crystal	space group	system	method	cell volume per atom [A^3/atom]	observed
vacancy-ordered double perovskite Rb2PdBr6	Fm-3m	-	HSE06+D3(BJ)	29.7	volume 27.94 Å³/atom (diffraction)
BaSrNi2Zn2Ge4	C222	at 4 GPa	DFT-PBEsol	18.0	-
Hf4VCN4	I4mm	-	MACE-MPA-0 (machine-learned potential)	11.4	-
Pt2NiCu3	C2/m	-	DFT (r2SCAN)	12.7	-
InGa6P7	I-4m2	(110) biaxial strain, ε = +2%	GFN1-xTB (tight binding)	23.3	-
CF4 phase II	-	-	MACE-MPA-0+D3(BJ) (machine-learned potential)	15.2	volume 13.32 Å³/atom (diffraction)
ordered Mg0.25Zn0.75O	Pm	-	rigid-ion Morse (force field)	11.7	-
Mg7Se5Te2	R3m	-	DFT (r2SCAN)	28.2	-
ZrWS4	P2/m	-	r2SCAN+D3(BJ)	19.8	-
CdZn3Se3Te	Ima2	-	DFT-PBEsol	25.2	-
C2As2F12N2Te4	P21/c	at 2 GPa	rVV10	16.9	-
HfTi3CN2	P1	-0.8% axial strain in the [100] direction	MACE-MPA-0 (machine-learned potential)	11.7	-